{"compound": "In6GaSnO12", "space_group": "R-3", "method": "r²SCAN", "atomic volume [Å³ per atom]": 12.9}
{"compound": "Zn9Mg3Cs8Te16", "space_group": "P2", "method": "r²SCAN", "atomic volume [Å³ per atom]": 35.9}
{"compound": "CaSi2C2", "space_group": "R-3m", "method": "HSE06", "atomic volume [Å³ per atom]": 12.6}
{"compound": "GeV2O6", "space_group": "P-1", "method": "r2SCAN+U", "atomic volume [Å³ per atom]": 10.3}
{"compound": "LiZnSc7Ge4Mo12S42", "space_group": "P3", "method": "r²SCAN", "atomic volume [Å³ per atom]": 21.1}
{"compound": "Sn4CuNi3Hf4", "space_group": "P-43m", "method": "r²SCAN", "atomic volume [Å³ per atom]": 18.9}
{"compound": "PdKCsP2", "space_group": "Cmcm", "method": "r2SCAN+rVV10", "atomic volume [Å³ per atom]": 27.6}
{"compound": "Na2Ta4O11", "space_group": "R-3c", "system": "no spin", "method": "r2SCAN+U", "atomic volume [Å³ per atom]": 12.0, "experimental value": "Na2Ta4O11 (R-3c): volume = 11.92 Å³/atom (293 K, diffraction)"}
{"compound": "HgNa2SiS4", "space_group": "I-4", "method": "r2SCAN+rVV10", "atomic volume [Å³ per atom]": 23.8}
{"compound": "BaSiI", "space_group": "I-42m", "method": "r²SCAN", "atomic volume [Å³ per atom]": 40.2}
{"compound": "SnSc2S5", "space_group": "C2/m", "method": "r²SCAN", "atomic volume [Å³ per atom]": 23.0}
{"compound": "Cu2MgO3", "space_group": "Pmmn", "method": "r2SCAN+U+rVV10", "atomic volume [Å³ per atom]": 9.8, "experimental value": "volume = 9.94 Å³/atom (diffraction)"}
{"compound": "PtBa6GeP", "space_group": "C2", "method": "r²SCAN", "atomic volume [Å³ per atom]": 50.1}
{"compound": "BiGaGe2Te6", "space_group": "R3", "method": "r2SCAN+rVV10", "atomic volume [Å³ per atom]": 31.5}
{"compound": "AgLiSe2", "space_group": "P21/c", "method": "r2SCAN+rVV10", "atomic volume [Å³ per atom]": 20.6}
{"compound": "Hf2Ca2N3", "space_group": "R-3m", "method": "optB86b-vdW", "atomic volume [Å³ per atom]": 15.1}
{"compound": "Ta8MoGa2Sn", "space_group": "P-3m1", "method": "r²SCAN", "atomic volume [Å³ per atom]": 17.4}
{"compound": "Cu10Zr7", "space_group": "Cmce", "method": "r²SCAN", "atomic volume [Å³ per atom]": 16.1}
{"compound": "W2V2O11", "space_group": "R-3m", "method": "r2SCAN+U", "atomic volume [Å³ per atom]": 14.2}
{"compound": "Cr3KS3", "space_group": "Fmmm", "method": "r²SCAN", "atomic volume [Å³ per atom]": 21.8}
{"compound": "Cd5Ag6La", "space_group": "I41/a", "method": "r²SCAN", "atomic volume [Å³ per atom]": 20.8}
{"compound": "TiTc3", "space_group": "Fm-3m", "method": "r²SCAN", "atomic volume [Å³ per atom]": 14.5}
{"compound": "FeMn3", "space_group": "Pmmm", "method": "r²SCAN", "atomic volume [Å³ per atom]": 13.2}
{"compound": "Mg5N2S2", "space_group": "P-3m1", "method": "r2SCAN+rVV10", "atomic volume [Å³ per atom]": 14.0}
{"compound": "Bi3Sr4Te", "space_group": "Im-3m", "method": "r2SCAN+rVV10", "atomic volume [Å³ per atom]": 34.4}
{"compound": "TaSiAs", "space_group": "P4/nmm", "method": "r²SCAN", "atomic volume [Å³ per atom]": 16.1, "experimental value": "volume = 16.03 Å³/atom (diffraction)"}
{"compound": "Sn7GaCu8Mg8", "space_group": "F-43m", "method": "r²SCAN", "atomic volume [Å³ per atom]": 19.4}
{"compound": "pyrite-type zinc(II) fluoride", "method": "r²SCAN", "atomic volume [Å³ per atom]": 10.5, "experimental value": "ZnF2 (P42/mnm): volume = 11.55 Å³/atom (diffraction)"}
{"compound": "Co8Pt", "space_group": "P-31m", "method": "r²SCAN", "atomic volume [Å³ per atom]": 11.4}
{"compound": "NbTi5C6", "space_group": "C2/m", "method": "r²SCAN", "atomic volume [Å³ per atom]": 10.3}
{"compound": "Cu3Sn2Ge3P6", "space_group": "I-43m", "method": "HSE06", "atomic volume [Å³ per atom]": 18.9}
{"compound": "Cu2DyBS4", "space_group": "P3121", "method": "r²SCAN", "atomic volume [Å³ per atom]": 16.9}